{"compound": "TlC3H2S", "space_group": "P-1", "method": "HSE06", "calculated VBM–CBM gap [eV]": 2.37}
{"compound": "YbGeI4", "space_group": "C2/m", "method": "HSE06", "calculated VBM–CBM gap [eV]": 2.03}
{"compound": "ordered W0.5Mo0.5Se2", "space_group": "P-6m2", "experiment": "W0.5Mo0.5Se2 (monolayer, P63/mmc): optical gap 1.57 eV (monolayer, 300 K, photoluminescence)", "method": "HSE06", "calculated VBM–CBM gap [eV]": 1.42}
{"compound": "CN3SO2F3", "space_group": "P2_1/c", "method": "HSE06", "calculated VBM–CBM gap [eV]": 6.22}
{"compound": "Na2InSbCl6", "space_group": "R3", "method": "HSE06", "calculated VBM–CBM gap [eV]": 3.47}
{"compound": "Na5TlSn3", "space_group": "P21/c", "method": "HSE06", "calculated VBM–CBM gap [eV]": 0.47}
{"compound": "Ti2Mn2Co2GeSi", "space_group": "P-4m2", "method": "r2SCAN", "calculated VBM–CBM gap [eV]": 0.46}
{"compound": "Bi2ZnMnO6", "space_group": "P4mm", "method": "HSE06", "calculated VBM–CBM gap [eV]": 1.85}
{"compound": "Ni8Pd", "space_group": "I4/mmm", "method": "HSE06", "calculated VBM–CBM gap [eV]": 0.00}
{"compound": "BePuO4(OH)", "space_group": "C2/c", "method": "HSE06", "calculated VBM–CBM gap [eV]": 2.94}
{"compound": "Ni3IrPt4 intermetallic", "space_group": "I4/mmm", "method": "r2SCAN", "calculated VBM–CBM gap [eV]": 0.00}
{"compound": "LiTl2CuSe2", "space_group": "Ibam", "method": "HSE06", "calculated VBM–CBM gap [eV]": 0.80}
{"compound": "BaMg2Se3", "space_group": "Immm", "method": "GW (G0W0@r2SCAN)", "calculated VBM–CBM gap [eV]": 3.23}
{"compound": "rubidium barium uranium iodide RbBaUI6", "space_group": "P-31c", "method": "r2SCAN+U", "calculated VBM–CBM gap [eV]": 2.50}
{"compound": "FrHF2", "space_group": "I4/mcm", "method": "HSE06", "calculated VBM–CBM gap [eV]": 7.83}
{"compound": "C9H18B10", "space_group": "P-1", "method": "HSE06", "calculated VBM–CBM gap [eV]": 4.49}
{"compound": "Au6Ga2Al intermetallic", "space_group": "P-62m", "method": "r2SCAN", "calculated VBM–CBM gap [eV]": 0.00}
{"compound": "KMnP3O9", "space_group": "R3", "method": "HSE06", "calculated VBM–CBM gap [eV]": 5.30}
{"compound": "magnesium beryllium bromide Mg2BeBr6", "space_group": "C2/c", "method": "HSE06", "calculated VBM–CBM gap [eV]": 5.52}
{"compound": "barium lanthanum indium oxide Ba2LaInO5", "space_group": "Cmc2_1", "method": "HSE06", "calculated VBM–CBM gap [eV]": 3.86}
{"compound": "calcium gallium arsenide Ca3GaAs3", "space_group": "Pnma", "method": "HSE06", "calculated VBM–CBM gap [eV]": 1.03}
{"compound": "CuAl2AsSe2", "space_group": "I-4m2", "method": "HSE06", "calculated VBM–CBM gap [eV]": 1.83}
{"compound": "strontium calcium gallium nitride SrCaGa2N2", "space_group": "P4mm", "method": "HSE06", "calculated VBM–CBM gap [eV]": 0.00}
{"compound": "rubidium titanium telluride RbTiTe2", "space_group": "C2/c", "method": "r2SCAN+rVV10", "calculated VBM–CBM gap [eV]": 0.91}